Compound	Space group	System	Theory	Net moment [μB per atom]	experimental value
cubic HfCo2Ga	Fm-3m, no. 225	uniaxial strain ∥ [111]: -3%	HSE12	0.77	unstrained HfCo2Ga (Fm-3m): saturation moment per atom 0.15 μB